Q: What does M06-HF give for cadmium arsenide (CdAs2) [#98] (-0.8% uniaxial deformation along [110])?
A: The computed band gap Eg is 5.4 eV.
Experimentally, unstrained CdAs2 (I4122) has a band gap of 0.99 eV (300 K, optical absorption).

Q: What does DFT-HSE06 give for the Pd-Al compound PdAl2 [#225] (applied [110]–[001] shear of +6.75%)?
A: The computed band gap Eg is 0.0 eV.

Task: estimate the PBEsol0 result for GeO8TiZr2 [#44].
Answer: computed band gap Eg 4.5 eV

Q: What does GW (G0W0@r2SCAN) give for CsInRbTe2Tl [#6]?
A: The computed band gap Eg is 1.9 eV.

Q: What does GLLB-SC give for rhombohedral double perovskite Ba2BiO6Ta (+1% isotropic strain within the (10-10) plane) (remark: doubtful: the cells may differ in a second way, such as a distortion that only some of them made, so their differences needn't come from the stated change)?
A: The computed band gap Eg is 4.3 eV.
Experimentally, Ba2BiO6Ta (R-3) has a band gap of 3.2 eV (film, 40 nm, optical absorption).

Task: estimate the DFT (LDA) result for InAl3P2As2 [Cm].
Answer: computed band gap Eg 1.4 eV

Task: estimate the WC result for MoTe2 [P-6m2] (+3% biaxial strain in the (0001) plane).
Answer: computed band gap Eg 0.7 eV
In the lab, unstrained MoTe2 (2H, P63/mmc) shows a band gap of 0.88 eV (300 K, infrared measurement at ambient conditions).

Task: estimate the DFT-r2SCAN result for silver fluoride (AgF3) [#182].
Answer: computed band gap Eg 0.0 eV